Crystal & Space group & System & Method & Workfunction [eV] & measured \\
\hline
(110)-oriented rocksalt zirconium mononitride surface & - & 9.6 Å thick film & WC & 2.65 & ZrN (Fm-3m): work function 3.9 eV \\
(111)-oriented bcc iron surface & Im-3m & 12.1 Å thick film & GGA-PBE & 3.95 & work function 4.81 eV ((111) face) \\
NiCuAl2 & P4/mmm & (110) surface, 8.3 Å film & LDA & 4.85 & - \\
B20 CoSi & P213 & (001) surface, 4.4 Å film & GGA-PBEsol & 4.72 & CoSi (P213): work function 4.87 eV (polycrystal) \\
(110)-oriented ScZrCu$_2$ surface & P4/mmm & 6.8 Å thick film & GGA-PBEsol & 3.68 & - \\
(010)-oriented TiRuO$_4$ surface & Cmmm & 10.0 Å thick film & GGA-PBE & 5.68 & - \\
(110)-oriented CsCl-type cobalt aluminide surface & - & 12.0 Å thick film & vdW-DF-cx & 5.01 & - \\
(11-20)-oriented delta-tungsten mononitride surface & P-6m2 & 7.1 Å thick film & GGA-PBEsol & 4.55 & WN (phase not stated): work function 5 eV \\